Calculated properties

PET-MAD-S 1.6 (machine-learned potential) run on Mo2RhCo in Pmmm, +1.2% uniaxial deformation along [001] finished: average volume per atom = 13.8 A^3/atom
PET-OMAD-S (machine-learned potential) run on Cs2ZnGeCl6 in Fm-3m finished: average volume per atom = 26.3 A^3/atom
r2SCAN run on Si2CGe in P63mc finished: average volume per atom = 15.2 A^3/atom
SevenNet-l3i5 (machine-learned potential) run on MnCo4Tl2In in Pmmm (remark: doubtful: it relaxed to a cell whose proportions differ from the given one's by over 8%) finished: average volume per atom = 15.7 A^3/atom
HSE06 run on Ti3Ge2Si4 in C222 finished: average volume per atom = 14.5 A^3/atom
HSE06 run on Li2ZnThTe4 in P2/m finished: average volume per atom = 28.0 A^3/atom
LDA run on NaAg3ZrSe4 in P-43m finished: average volume per atom = 25.9 A^3/atom
vdW-DF-C09 run on rhombohedral AlF3 finished: average volume per atom = 10.2 A^3/atom [measured: volume 10.90 Å³/atom (diffraction)]
PET-MAD-S 1.6 (machine-learned potential) run on Zn3Cd2HgTe6 in P3m1 finished: average volume per atom = 31.8 A^3/atom
r²SCAN-L run on ordered Sr0.5Ca0.5Sb2 in P-1 finished: average volume per atom = 31.0 A^3/atom
mBEEF run on NaInSe2 in P-3m1 finished: average volume per atom = 24.2 A^3/atom [measured: NaInSe2 (R-3m): volume 23.79 Å³/atom (diffraction)]
PBEsol run on Sc3CoPd2 in P4/mmm finished: average volume per atom = 16.5 A^3/atom
r²SCAN-L run on Ru5Al3 in P-6m2 finished: average volume per atom = 14.2 A^3/atom
r2SCAN run on Al7P2As3Sb2 in R3m finished: average volume per atom = 23.9 A^3/atom
HSE12s+SOC run on NbW2VC4 in Cmm2 finished: average volume per atom = 10.2 A^3/atom
PBEsol run on TaCu3Zn2 in P4/mmm finished: average volume per atom = 13.0 A^3/atom
optB88-vdW run on ordered PbS0.6Se0.4 in R-3m, -1.5% uniaxial deformation along [0001] finished: average volume per atom = 29.1 A^3/atom
optB88-vdW run on chalcopyrite AgGaS2 in I-42d, -4.5% biaxial strain in the (001) plane finished: average volume per atom = 22.0 A^3/atom [measured: unstrained AgGaS2 (I-42d): volume 21.30 Å³/atom (diffraction)]
SOGGA run on BaLaIr in P3m1 finished: average volume per atom = 35.9 A^3/atom
GFN1-xTB (tight binding) run on TiPtS2Se2 in P-3m1, pressure: 6 GPa (remark: doubtful: it relaxed to a cell whose proportions differ from the given one's by over 8%) finished: average volume per atom = 16.5 A^3/atom
PET-MAD-S 1.6 (machine-learned potential) run on ordered CsMgAs0.5Sb0.5 in P4mm finished: average volume per atom = 33.4 A^3/atom
PET-OMat-S (machine-learned potential) run on Hf3Zn2In in P4/mmm, +1% uniaxial deformation along [001] finished: average volume per atom = 19.3 A^3/atom
GFN1-xTB (tight binding) run on ordered AlP0.25As0.5Sb0.25 in I-42m finished: average volume per atom = 22.3 A^3/atom
r2SCAN run on TaNb2Au3 in P4/mmm finished: average volume per atom = 17.4 A^3/atom
vdW-DF3-opt1 run on MgScRh in P-62m finished: average volume per atom = 17.9 A^3/atom
LDA run on Cs2P2SO5 in Imm2, +2% (001) biaxial strain finished: average volume per atom = 21.8 A^3/atom
r²SCAN+rVV10+SOC run on Pd5SnP in P4/mmm finished: average volume per atom = 15.4 A^3/atom
vdW-DF2 run on Ag2CuAuSb2 in P-4m2 finished: average volume per atom = 23.4 A^3/atom
HSE06 run on Cs2Ge2O3 in R-3m finished: average volume per atom = 24.1 A^3/atom
r2SCAN run on Au2Ag8InSb in C2/m, pressure: 10 GPa finished: average volume per atom = 16.9 A^3/atom
rev-vdW-DF2 run on CdSn3 in I4/mmm finished: average volume per atom = 26.5 A^3/atom
PBEsol run on Co2HfSi2 in I4/mmm, at 6 GPa finished: average volume per atom = 12.6 A^3/atom